Calculated properties

With PET-OMat-S (machine-learned potential), we obtain for the Li-Gd-In compound Li2GdIn (space group Fm-3m) an atomic volume of 20.7 Å^3/atom.
Calculations on SnO (space group Pmn21) with SevenNet-0 (machine-learned potential) (remark: doubtful: it includes the strain energy of another functional's geometry) yield a formation enthalpy of -1.24 eV atom⁻¹. Experimentally, SnO (P4/nmm) has a formation enthalpy of -280.7 kJ/mol (298 K).
Calculations on NaLaHfTiO6 (space group F-43m) with LAK (remark: doubtful) yield a conduction-band effective mass of 0.69 m_0.
With PBEsol, we obtain for indium gold phosphide (InAuP2) (space group R3m) a formation enthalpy of 0.09 eV atom⁻¹.
With LDA, we obtain for yttrium aluminum nitride (YAl2N3) (space group P3m1) a calculated direct gap Eg,dir of 2.598 eV.
Calculations on HfNbTe4 (space group P2/m) (on the lattice of HfVTe4) with r2SCAN yield a density of electronic states g(E) within roughly 0.2 eV on either side of the Fermi level of 0.552 states/eV per atom.
Calculations on scandium gallium aluminum nitride (Sc2GaAl3N6) (space group P3m1) with GW (G0W0 from PBE) yield a calculated band-gap energy of 2.35 eV.
With revPBE, we obtain for fluorite-type cobalt disilicide an atomic volume of 13.0 Å^3/atom. As measured, CoSi2 (Fm-3m) has a volume of 12.87 Å³/atom (diffraction).
With PET-OMAD-S (machine-learned potential), we obtain for the Au-Ag-Pd compound AuAg2Pd2 (space group Aea2) a wavenumber of the lowest-lying optical phonon at the Brillouin zone centre (negative if imaginary) of -45.41 1/cm.
With GFN1-xTB (tight binding), we obtain for GeSi5 (space group P3m1) (at 3 GPa) a wavenumber of the lowest-lying optical phonon at the Brillouin zone centre (negative if imaginary) of 68.39 1/cm.
Calculations on barium titanium tin oxide (Ba2TiSnO6) (space group Pmm2) with rigid-ion Morse (force field) (remark: doubtful) yield an atomic volume of 13.4 Å^3/atom.
Calculations on ScP2S4I (space group P4/mmm) (at 4.5 GPa) with PBEsol yield an atomic volume of 22.4 Å^3/atom.
Calculations on HfSiC2 (space group P3m1) with PBEsol yield a formation enthalpy of -0.04 eV atom⁻¹.
Calculations on GeTe (space group P63mc) with rev-vdW-DF2 yield a calculated direct gap Eg,dir of 1.214 eV.
Calculations on ordered Hf0.6Zr0.4S2 (space group C2/m) (+1% uniaxial strain along [010]) with PBE+D3(BJ) yield a hole effective mass (harmonic mean over directions) of 0.647 m_0, an E(ε) − E(0) of 0.846 meV atom⁻¹ and a uniaxial stress σ (positive in tension) of 1.325 GPa.
With HSE06@PBE, we obtain for lanthanum bismuth aluminum oxide (LaBiAl2O6) (space group R32) a calculated direct gap Eg,dir of 3.939 eV.
With r2SCAN, we obtain for a nanosheet of titanium tin fluoride (TiSnF8) a calculated band-gap energy of 4.27 eV.
With PBE, we obtain for PbSrTiSnO6 (space group P4/mmm) a formation enthalpy of -2.16 eV atom⁻¹.
Calculations on vanadium cobalt silicide (VCoSi) (space group F-43m) (+2% uniaxial strain along [001]) with GW (G0W0 from PBE) yield a calculated band-gap energy of 0.81 eV.
Calculations on Co2Ni2SiGe (space group Pm) with r2SCAN (remark: doubtful) yield an atomic volume of 11.1 Å^3/atom.
Calculations on manganese ruthenium cobalt silicide (MnRuCo2Si2) (space group P-3m1) with PBEsol yield a calculated band-gap energy of 0.00 eV.
With PBEsol, we obtain for Ca4P2O (space group I4/mmm) an elastic stiffness constant C33 of 129.7 GPa, an elastic stiffness constant C44 of 41.15 GPa, a polycrystalline Poisson's ratio ν (Hill average) of 0.214, a longitudinal wave speed cL in a polycrystal of 6.936 km/s, a transverse elastic wave velocity in the polycrystal of 4.182 km/s and a Debye temperature from elastic constants of 498.3 K.
With RPBE, we obtain for MgTa2O6 (space group Cmmm) (remark: doubtful: it includes the strain energy of another functional's geometry) a formation enthalpy of -2.61 eV atom⁻¹.
With PBE, we obtain for lutetium silver fluoride (LuAgF4) (space group R-3m) (remark: doubtful) a hole effective mass (harmonic mean over directions) of 4.175 m_0.